Compound	Symmetry	Case	Theory	Remark	Result	lab value
Pt$_2$GeSi	Pmc2$_1$, no. 26	(001)-plane biaxial strain: -3%	r²SCAN	-	longest distance from Pt to its first shell of neighbours 3.065 Å; strain normal to the (001) plane 3.734 %	-
SnSi$_3$O$_8$	P2/m, no. 10	(001)-plane biaxial strain: +1.6%	MACE-MPA-0 (machine-learned potential)	-	volume 9.3 Å³/atom	-
Cu$_2$InAlTe$_4$	I$\bar{4}$, no. 82	-	DFT-LDA	-	hole mass (harmonic mean over directions) 0.139 m_e	-
Hf$_4$Sn$_2$CN	P$\bar{3}$m1, no. 164	-	PET-OMat-S (machine-learned potential)	-	bulk modulus 144 GPa	-
Cd$_4$Mg$_3$ZnTe$_8$	I$\bar{4}$m2, no. 119	-	mBJ	-	hole mass (harmonic mean over directions) 0.387 m_e	-
VWS2Se2	-	2D sheet, on the lattice of NbWS2Se2	GGA-PBE	-	density of states within about 0.2 eV of the Fermi level 0.554 states/eV per atom	-
Zn$_2$ScAl$_3$O$_8$	R$\bar{3}$m, no. 166	-	MACE-MPA-0 (machine-learned potential)	-	formation energy -2.80 eV/atom	-
HfAl	P$\bar{6}$m2, no. 187	uniaxial strain ε = -2% along [1$\bar{1}$00]	PET-OMat-S (machine-learned potential)	-	volume 19.5 Å³/atom	-
indium(II) sulfide	R3m, no. 160	-	PBE+D3(BJ)	-	lowest optical phonon at the zone centre (negative if imaginary) 47.04 cm⁻¹	-
Cu6Hg3As4S12	R3	+1.5% uniaxial strain along [0001], other dimensions held	revPBE+D3(BJ)	-	uniaxial stress, positive in tension 1.442 GPa	-
BaPbSn2O6	Pmm2	-	MACE-MPA-0 (machine-learned potential)	-	volume 14.5 Å³/atom	-
SnSi$_4$C$_5$	R3m, no. 160	-	GGA-PBE	-	electron effective mass 0.34 m_e	-
MgAl$_2$SiO$_6$	P$\bar{3}$m1, no. 164	-	r2SCAN0	-	theoretical band gap 4.36 eV	-
MgIn	P4/mmm, no. 123	(110)-plane biaxial strain: +2%	PET-OMat-S (machine-learned potential)	doubtful: it relaxed to a cell whose proportions differ from the given one's by over 8%	energy relative to the unstrained cell 2.700 meV/atom; mean in-plane stress, positive in tension 0.936 GPa	-
In2AsSb	P4mm	started as P4mm	GGA-PBE	-	formation energy 0.00 eV/atom	-
α-quartz silicon(IV) oxide	P3$_2$21, no. 154	(0001)-plane biaxial strain: -3%	GGA-PBEsol	without LO-TO splitting	highest zone-center phonon 1133 cm-1	unstrained SiO2 (P3221): highest zone-centre phonon = 1157 cm⁻¹ (1.5 K, infrared reflectivity fit)